Calculated properties

| Formula | Space group | Case | experimental value | Method | Remark | Computed bandgap energy [eV] |
|---|---|---|---|---|---|---|
| YNi4InAl2 | C2/m | - | - | DFT-r2SCAN | - | 0.00 |
| GaInPt₄Y₂ (10-10) | P-3m1 | film 11.5 angstroms in thickness | - | DFT-HSE06 | - | 0.00 |
| GaIrTiZn (110) | F-43m | film 10.8 angstroms in thickness | - | DFT-HSE06 | - | 0.00 |
| Ag₂CaS₄Sn | I-42m | - | - | DFT-r2SCAN | - | 1.44 |
| Al₃InO₆ | Cm | - | - | DFT-r2SCAN | - | 4.04 |
| MnNi₃ | I4/mmm | - | MnNi3 (ordered fcc, Pm-3m): band gap = 0 eV (metallic, no gap) | PBEsol+DMFT | not the ground state | 0.00 |
| Ir7Rh2 | P-31m | (11-20) surface, 4.7 Å film | - | DFT-PBEsol | - | 0.00 |
| AgO₃PSZn | P1 | - | - | DFT-HSE06 | - | 3.38 |
| Au₂IrZn₅ (100) | I4/mmm | film 6.0 angstroms in thickness | - | DFT-HSE06 | - | 0.00 |
| MgLa2P2 | - | (100) film, about 12 Å thick (on the ordered crystal's own axes) | - | optPBE-vdW | - | 0.00 |
| K₂Li₂S₄Th (010) | C2/m | film 4.1 angstroms in thickness | - | DFT-r2SCAN | - | 3.14 |
| AgGaSe₃Zn (010) | Cm | film 10.0 angstroms in thickness | - | N12-SX | - | 2.30 |
| AsPdRh | - | slab model of the (100) surface, ≈8-Å-thick layer with the outermost Rh substituted by Cu, indices in the ordered crystal's lattice basis | - | PBEsol+DMFT | - | 0.00 |
| CrKS₂ | P-3m1 | - | - | DFT-HSE06 | - | 2.40 |
| BaIr₂ (001) | P4₃32 | film 10.0 angstroms in thickness | - | DFT-r2SCAN | - | 0.00 |
| Co₃Fe₄ | - | slab model of the (001) surface, approximately 10 Å thick, {100} in cubic notation, with chromium replacing the outermost iron | - | WC | - | 0.00 |
| CuMg₆Pd₂ (11-20) | P-3m1 | film 4.6 angstroms in thickness | - | HSE12s | - | 0.00 |
| AlCu₂ (10-10) | P-3m1 | film 10.7 angstroms in thickness | - | DFT-HSE06 | - | 0.00 |
| PtCu5Zn6 | Immm | (001) surface, 17.2 Å film | - | DFT-HSE06 | - | 0.00 |
| La3Zn2Ga | Cmmm | - | - | DFT-PBEsol | - | 0.00 |
| TiCoSn | P63/mmc | - | - | DFT-HSE06 | - | 0.00 |
| B₂CoMo₂ (100) | Immm | film 9.4 angstroms in thickness | - | DFT-PBEsol | - | 0.00 |
| BaF₆Ti (11-20) | R-3m | film 7.4 angstroms in thickness | - | DFT-HSE06 | - | 7.11 |
| AlSc₅Zn₄ (101) | P4/mmm | film 9.7 angstroms in thickness | - | DFT-HSE06 | - | 0.00 |
| Co₅Cr | - | slab model of the (100) surface, approximately 7 Å thick, {110} in cubic notation, with rhodium replacing the outermost cobalt | - | DFT-r2SCAN | doubtful | 0.00 |
| Ir5Pt | Cmmm | (100) surface, 7.7 Å film | - | DFT-HSE06 | - | 0.00 |
| AgCa₃In₂ (110) | P4/mmm | film 13.1 angstroms in thickness | - | DFT-HSE06 | - | 0.00 |
| Ti4Ir4SiGe3 | Pm | - | - | DFT-r2SCAN | - | 0.00 |
| ferroelectric LiNbO₃ | R3c | - | optical gap = 3.81 eV (optical absorption) | mBEEF | - | 4.19 |
| InSbSeTe₂ | R3m | atomically thin sheet, 2-layer | - | PBE0@PBE | - | 1.30 |
| CCa₂GaNi₂ (100) | Immm | film 6.0 angstroms in thickness | - | r²SCAN+rVV10 | - | 0.00 |
| NbNi | P4/nmm | - | - | DFT-HSE06 | - | 0.00 |